Computed values

When H4PbNCl3 (R3) (+2.25% shear strain between [1-100] and [0001]) is calculated with GGA-PBEsol, the static dielectric constant κ is 16.
When CaIrO3-type magnesium metagermanate (+0.5% biaxial strain in the (100) plane) is calculated with GGA-PBEsol, the static dielectric constant κ is 23. Experiment gives unstrained MgGeO3 (Pbca) a static permittivity of 6.8 (polycrystal, microwave dielectric measurement).
When Zn2CsBO3Cl2 (R32) is calculated with GGA-PBEsol, the static dielectric constant κ is 5.
When PbIn2I5Cl (P1) is calculated with GGA-PBEsol (remark: doubtful), the static dielectric constant κ is 14.
When PbTiO3 (P21/m) is calculated with GGA-PBEsol, the static dielectric constant κ is 25. Experimentally, PbTiO3 (perovskite, P4mm) has a static permittivity of 200 (approximate value).
When tetragonal barium peroxide (I4/mmm) is calculated with DFT-LDA, the static dielectric constant κ is 13. When it is measured, the static permittivity is 10.7 (298 K, at 2 MHz).
We ran GGA-PBEsol on Cs4Na2Li2Te3Se (Fmm2) and found that its static dielectric constant κ is 11.
We ran r²SCAN on LiMgBO3 (lithium magnesium borate) (P-1) and found that its static dielectric constant κ is 6.
We ran GGA-PBEsol on Ca5B3O9F (Cm) (at 2 GPa) and found that its static dielectric constant κ is 12.
When In2ScGaN4 (Cm) is calculated with r²SCAN, the static dielectric constant κ is 59.
When K4H3F (I4/mmm) (at 1.5 GPa) is calculated with r2SCAN+D3(BJ), the static dielectric constant κ is 6.
We ran GGA-PBEsol on Th4N4I3Br (I4mm) and found that its static dielectric constant κ is 17.
We ran r²SCAN on TaSbO5 (P4/n) and found that its static dielectric constant κ is 19.
We ran GGA-PBEsol on SrTiO3 (strontium titanium oxide) (R-3) (+3% biaxial strain in the (10-10) plane) and found that its static dielectric constant κ is 20. In experiments on unstrained SrTiO3 (cubic, Pm-3m), the static permittivity is 310.
We ran r²SCAN on Li2Po (lithium polonide) (Fm-3m) and found that its static dielectric constant κ is 9.
We ran GGA-PBEsol on WInN3 (P21/m) and found that its static dielectric constant κ is 25.
We ran r2SCAN+D3(BJ)-ATM on AgYSe2 (P-3m1) and found that its static dielectric constant κ is 20.
We ran GGA-PBEsol on KCsBrI (R3m) (+2% uniaxial strain along [0001]) and found that its static dielectric constant κ is 6.
We ran GGA-PBEsol on ZnLiSeCl (R3m) and found that its static dielectric constant κ is 7.
We ran r2SCAN+D4 on Zn3Be2S4Se (I-4m2) and found that its static dielectric constant κ is 8.
We ran r²SCAN on Sn2LiNaCl6 (R3) and found that its static dielectric constant κ is 8.
We ran GGA-PBEsol on TlPtHfLi (F-43m) and found that its static dielectric constant κ is 26.
When Zn6TeS4Se (Cm) is calculated with r²SCAN, the static dielectric constant κ is 9.
We ran GGA-PBEsol on zircon-type LuVO4 (I41/amd) (at 6 GPa) and found that its static dielectric constant κ is 11.
When Sn2BaO3 (C2/c) is calculated with GGA-PBEsol, the static dielectric constant κ is 18.
When SiO2 (silicon dioxide) (I-42d) (+1% uniaxial strain along [110]) is calculated with GGA-PBEsol, the static dielectric constant κ is 4. As measured, unstrained SiO2 (amorphous) has a static permittivity of 3.9 (298 K).
When Rb2Li2TeSe (Imma) (+2% uniaxial strain along [001], other dimensions held) is calculated with GGA-PBEsol, the static dielectric constant κ is 9.
When SnLa2SrO6 (R3) (on the lattice of CaLa2SnO6) is calculated with r²SCAN, the static dielectric constant κ is 19.
When CaLi2Br4 (C2/m) is calculated with r2SCAN+D3(BJ)-ATM, the static dielectric constant κ is 6.
We ran r2SCAN+D3(BJ) on AlNbO4 (I-4m2) (started as Imm2) and found that its static dielectric constant κ is 21. Experimentally, AlNbO4 (C2/m) has a static permittivity of 12 (ceramic, at microwave frequency).
We ran GGA-PBEsol on BiSbV2O8 (P2) (+1.5% biaxial strain in the (100) plane) and found that its static dielectric constant κ is 21.
We ran GGA-PBEsol on LaCaNaCl6 (P3) and found that its static dielectric constant κ is 11.